Computed values

Sc3Ti3Rh4In6 (space group Amm2) by GAM => formation energy -0.43 eV/atom
Ni$_2$IrPtCu$_2$Al$_2$ (space group P$\bar{4}$m2) by DFT-LDA (remark: doubtful: it includes the strain energy of another functional's geometry) => formation energy -0.39 eV/atom
La$_4$GeP$_2$Se (space group Imma) by SG4 (remark: doubtful: it includes the strain energy of another functional's geometry) => formation energy -1.50 eV/atom
CsGdCdSe$_3$ (space group Cmcm) by HSE (remark: doubtful: it includes the strain energy of another functional's geometry) => formation energy -1.53 eV/atom
ScPtCuZn (space group F$\bar{4}$3m) by PET-OMat-S (machine-learned potential) => formation energy -0.62 eV/atom
BeZn$_5$S$_4$Te$_2$ (space group R3) by HSE => formation energy -0.75 eV/atom
CaCu$_2$Sn$_2$ (space group I4/mmm) by r²SCAN-L => formation energy -0.27 eV/atom
YSn3 (space group I4/mmm) by MACE-MPA-0 (machine-learned potential) => formation energy -0.41 eV/atom; vs expt.: YSn3 (Pm-3m): formation enthalpy = -209.2 kJ/mol (calorimetry)
RuPtPdCu (space group F$\bar{4}$3m) by r²SCAN+rVV10 => formation energy 0.18 eV/atom
Ta$_5$Pd$_2$ (space group I4/mmm) by SCAN (remark: doubtful: it includes the strain energy of another functional's geometry) => formation energy -0.23 eV/atom
Fe$_5$Co$_3$B$_8$ (space group Cm) by r²SCAN (remark: doubtful) => formation energy -0.23 eV/atom
V$_2$W$_4$C$_3$N$_3$ (space group P3m1) by r²SCAN => formation energy -0.46 eV/atom
Zr$_2$MnIr$_2$CuAl$_2$ (space group Fmm2) by PET-OMat-S (machine-learned potential) => formation energy -0.60 eV/atom
Li$_2$InNiF$_8$ (space group Cmmm) by r²SCAN+rVV10 (remark: doubtful: it includes the strain energy of another functional's geometry) => formation energy -2.68 eV/atom
Cd$_5$Hg$_2$S$_6$Se (space group R3m) by PET-OMat-S+D3(BJ) (machine-learned potential) => formation energy -0.53 eV/atom
AuSnBi (space group I4mm) by r²SCAN+rVV10 => formation energy 0.09 eV/atom
Rh4CuAl5 (space group P4/mmm) by SOGGA11 => formation energy -0.92 eV/atom
ZrTaFe7 (space group Cm) by GGA-PBEsol => formation energy -0.17 eV/atom
In$_2$Se$_3$S$_2$ (space group Cm) by PET-OMAD-S (machine-learned potential) => formation energy -0.34 eV/atom
Cs2NiTeO6 (space group P-3m1) by r²SCAN-L => formation energy -1.34 eV/atom
MoSeTe (space group C2/m) by r²SCAN+D3(BJ) => formation energy -0.50 eV/atom
RuCo$_4$ (space group I4/m) by DFT-LDA (remark: doubtful: it includes the strain energy of another functional's geometry) => formation energy 0.11 eV/atom
Ru$_2$NiSn (space group P4/mmm) by GGA-PBEsol => formation energy 0.11 eV/atom
LaSc$_3$As$_4$Te$_4$ (space group Pm) by DFT-LDA (remark: doubtful: it includes the strain energy of another functional's geometry) => formation energy -1.10 eV/atom
AuInTeSe (space group P4mm) by SevenNet-0 (machine-learned potential) => formation energy -0.18 eV/atom
CeAg3Sb2 (space group P-3m1) by r²SCAN => formation energy -0.40 eV/atom
Hf$_2$RuAl$_3$ (space group P6$_3$/mmc) by r²SCAN => formation energy -0.65 eV/atom
La$_2$YO$_2$ (space group I4/mmm) by DFT-LDA => formation energy -2.22 eV/atom
Hf$_2$Cr$_3$Si (space group P6$_3$/mmc) by rev-vdW-DF2 (remark: doubtful: it includes the strain energy of another functional's geometry) => formation energy -0.34 eV/atom
Cd3Al2Se6 (space group R3) by GGA-PBEsol => formation energy -0.66 eV/atom
Ba2SrCaSe3S (space group C2/m), C2/m order with 50% unlike pairs by GGA-PBEsol => formation energy -2.06 eV/atom
TaNiGa (space group Cmcm) by DFT-LDA (remark: doubtful: it includes the strain energy of another functional's geometry) => formation energy -0.32 eV/atom